DFT results

Calculations on CsOH·4H2O (Cm, no. 8) with r2SCAN+rVV10 yield a computed minimum direct band gap of 4.97 eV.

Calculations on Tb3ScS6 (C2/m, no. 12) with HSE06 (remark: 4f levels left out) yield a computed minimum direct band gap of 1.83 eV.

Calculations on ScSF (P4/nmm, no. 129) (without spin polarization) with PBE yield a computed minimum direct band gap of 0.73 eV.

With HSE06, we obtain for K2NiS2 (I4/mmm, no. 139) a computed minimum direct band gap of 2.78 eV.

With HSE06, we obtain for K3TlV2O8 (P-3m1, no. 164) a computed minimum direct band gap of 4.15 eV.

Calculations on BaP6Te (P21/m) with HSE06 yield a computed minimum direct band gap of 2.11 eV.

With r2SCANh, we obtain for lithium aluminum selenide (LiAlSe2) (Pna2_1, no. 33) a computed minimum direct band gap of 4.40 eV, a theoretical density of 3.43 g/cc and an E_compound − E_competing phases of -103 meV per atom. Experimentally, it has a band gap of 3.6 eV (powder, optical band gap).

Calculations on KTlTe2 (I4/mcm, no. 140) with HSE06 yield a computed minimum direct band gap of 0.96 eV.